DFT results

Task: estimate the HSE06@PBE result for tetragonal tin silicide SnSi2 (space group #119).
Answer: calculated direct band gap 0.780 eV

Measurements on unstrained Cs2GeCl6 (Fm-3m) find a volume of 29.56 Å³/atom (diffraction).
Q: What does PBEsol give for cubic cesium hexachlorogermanate (space group #225) (-0.75% biaxial strain in the (001) plane)?
A: The V/N is 29.3 Å^3/atom.

As measured, InRh (Pm-3m) has a volume of 16.32 Å³/atom (diffraction).
Task: estimate the MACE-MPA-0 (machine-learned potential) result for CsCl-type InRh (space group Pm-3m).
Answer: V/N 17.0 Å^3/atom

Task: estimate the PBE+D3(BJ) result for tetragonal ordered Na0.5Li0.5BO2 (space group #82) (-2.4% uniaxial strain along [110]).
Answer: electron effective mass 0.65 m_e